{"compound": "Zn2SSe", "space_group": "P3m1", "system": "+1% biaxial strain in the (0001) plane", "method": "MACE-MPA-0 (machine-learned potential)", "cell volume per atom [Å³ per atom]": 22.3}
{"compound": "IrCoNiAl3", "space_group": "P4mm", "system": "on the lattice of IrPtNiAl3", "method": "PBEsol", "remark": "doubtful", "ω_p ∥ c [eV]": 4.990}
{"compound": "wurtzite GaP", "space_group": "P63mc", "system": "-1.2% uniaxial strain along [11-20]", "method": "GFN1-xTB (tight binding)", "energy relative to the unstrained structure [meV/atom]": 1.071, "uniaxial tensile stress (negative in compression) [GPa]": -1.296}
{"compound": "Sn", "space_group": "Pm-3m", "method": "SevenNet-l3i5 (machine-learned potential)", "cell volume per atom [Å³ per atom]": 29.5, "measured": "Sn (I41/amd): volume 27.06 Å³/atom (298 K, diffraction)"}
{"compound": "Sn2S3Se", "space_group": "P3m1", "method": "PBE+D3(BJ)", "density of states N(E) averaged over approximately E_F ± 0.2 eV [states/eV per atom]": 0.357}
{"compound": "SrAl4", "space_group": "I4/mmm", "method": "SevenNet-l3i5 (machine-learned potential)", "remark": "without LO-TO splitting", "highest optical phonon frequency at Γ [cm-1]": 337}
{"compound": "InGaPAs", "space_group": "P3m1", "system": "(0001)-plane biaxial strain: -2.4%", "method": "PBEsol", "lattice constant a [Å]": 3.959, "cell parameter along the c axis [Å]": 6.822, "density [g/cm^3]": 5.209, "mean distance to the closest neighbouring atom [Å]": 2.445, "shortest As nearest-neighbour distance [Å]": 2.441, "maximum distance from As to its first-shell neighbors [Å]": 2.539}
{"compound": "Ti3InN4", "space_group": "Pm-3m", "method": "MACE-MPA-0 (machine-learned potential)", "remark": "without LO-TO splitting", "highest optical phonon frequency at Γ [cm-1]": 571}
{"compound": "BaAl2SnO6", "space_group": "R32", "method": "r2SCAN", "cell volume per atom [Å³ per atom]": 11.0}
{"compound": "NbRu2Co", "space_group": "P4/mmm", "method": "PBEsol", "lowest zone-center optical phonon frequency (negative if imaginary) [cm-1]": 144.5}
{"compound": "ZrW2TiSi4", "space_group": "Pmm2", "system": "(100)-plane biaxial strain: +1%", "method": "LDA", "maximum distance from Zr to its first-shell neighbors [Å]": 2.981, "strain component in the direction normal to (100) [%]": -0.948}
{"compound": "AuAlAsBr", "space_group": "R3m", "method": "PBEsol+D3(BJ)", "formation enthalpy [eV atom⁻¹]": -0.25}
{"compound": "Al3GaS6", "space_group": "R3", "system": "+1.5% uniaxial strain along [0001]", "method": "PBE", "calculated minimum direct energy gap [eV]": 1.929}
{"compound": "LiBiTiSnO6", "space_group": "R3", "system": "[11-20] axis strained uniaxially by +1.5%", "method": "r2SCAN", "remark": "doubtful", "electron band mass [m₀]": 2.15}
{"compound": "CsGeCl3", "space_group": "R3m", "method": "MACE-MPA-0 (machine-learned potential)", "cell volume per atom [Å³ per atom]": 35.0}
{"compound": "1T-PdTe2", "system": "under 6 GPa pressure", "method": "r2SCAN", "density of states N(E) averaged over approximately E_F ± 0.2 eV [states/eV per atom]": 0.439, "⟨v_F⟩ [10⁵ m/s]": 7.346, "T_m [K]": 1176, "measured": "PdTe2 (CdI2 type, P-3m1) at ambient pressure: melting point 740 °C"}